Computed values

PBEsol run on trigonal MgZn2O3 [P3m1, trigonal] finished: calculated band gap = 1.2 eV [expt.: MgZn2O3 (alloy, P63mc): band gap 3.99 eV (film, optical transmission)]
PET-OMat-S (machine-learned potential) run on rhombohedral KMg2Cd2As3 [R-3m, rhombohedral] finished: formation energy = -0.5 eV per atom